First-principles data

Formula	Space group	Functional	Remark	Cell volume per atom [Å³ per atom]	observed
orthorhombic Pd2Ta	Cmcm	MACE-MPA-0 (machine-learned potential)	doubtful	16.1	Pd2Ta (Immm): volume = 15.36 Å³/atom (diffraction)
CaZn2SO6	R-3	PBEsol	-	11.0	-